At the HSE06@PBE level, Hf2BaSrO6 [P4/mmm, #123] shows a computed band gap of 5.47 eV. At the MACE-MPA-0 (machine-learned potential) level, Ge3C [P3m1, #156] (+3.38% shear deformation between [11-20] and [1-100]) shows a strain energy of 1.770 meV per atom and a σ_shear of 0.979 GPa. Experimentally, PbSe (Fm-3m) has a shear modulus of 25.9 GPa (clausthalite), a Young's modulus of 64.3 GPa (polycrystal, PECS sintered, resonant ultrasound spectroscopy), a C11 of 123.7 GPa (300 K), a C12 of 19.8 GPa (rock salt, 195.8 K), a C44 of 16 GPa (cubic) and a Poisson's ratio of 0.29 (300 K, from measured sound speeds, ultrasonic pulse-echo). At the PET-MAD-S 1.6 (machine-learned potential) level, rock-salt lead monoselenide [Fm-3m, #225] shows a G_Hill of 22.01 GPa, an E_VRH of 57.21 GPa, an elastic stiffness constant C11 of 111.7 GPa, an elastic stiffness constant C12 of 15.48 GPa, an elastic stiffness constant C44 of 12.24 GPa and a Poisson's ratio from the Hill-averaged bulk and shear moduli of 0.299. At the PET-OMAD-S (machine-learned potential) level, SnAg2Au [Pmm2, #25] shows a minimum optical phonon frequency ω_min at the Γ point (imaginary modes negative) of 35.23 cm^-1. At the DFT-LDA level, Al2AsBi [P3m1, #156] (in the Al2AsSb lattice) shows a G_Hill of 26.35 GPa, an E_VRH of 69.87 GPa, an elastic stiffness constant C11 of 104.0 GPa, an elastic stiffness constant C12 of 54.62 GPa, an elastic stiffness constant C13 of 38.82 GPa and an elastic stiffness constant C33 of 129.8 GPa. According to GGA-PBE, Sn2GeSiSe8 [Pmmm, #47] has an average volume per atom of 26.2 Å^3/atom. According to PBEsol+D3(BJ), AlGa3B2N6 [Cm, #8] has a computed direct gap E_g,dir of 1.610 eV. At the HSE06@PBE level, vacancy-ordered double perovskite rubidium chloroplatinate shows a computed band gap of 3.25 eV.